Calculated properties

Crystal, Space group, System, expt., Method, Volume [Å³ per atom]
monoclinic K2Ga2As3, P2_1/c, -, volume = 25.95 Å³/atom (diffraction), PET-OMAD-S (machine-learned potential), 25.8
monoclinic CuGeS3, P2_1/m, -, -, r2SCAN+rVV10, 20.5
rhombohedral HgIn4Sb4S, R3m, -, -, DFT-r2SCAN, 33.6
tetragonal FeCo2Sn, P4/mmm, +1.6% (001) biaxial strain, -, optPBE-vdW, 13.8
tetragonal Mo4IrRhCu2, P4/mmm, -4.5% (001) biaxial strain, -, DFT-HSE06, 13.3
SiSe2, P21/c, -, SiSe2 (Ibam): volume = 28.25 Å³/atom (diffraction), MACE-MPA-0 (machine-learned potential), 28.8
Zn3AsCl3, Pm, -, -, DFT-PBEsol, 25.0
tetragonal Sc2Pt8P, P4/mmm, at p = 1.5 GPa, -, DFT-PBEsol, 15.2
β-Al2TiO5, -, -2.4% (001) biaxial strain, -, DFT-r2SCAN, 9.9
orthorhombic Fe5Ga, Cmmm, -, -, DFT-PBEsol, 11.3
monoclinic AuAg4CuSn4, Pm, -, -, DFT-PBEsol, 20.7
monoclinic Cs2U2O7, C2/m, +2.25% (001) biaxial strain, -, PET-OMat-S (machine-learned potential), 21.1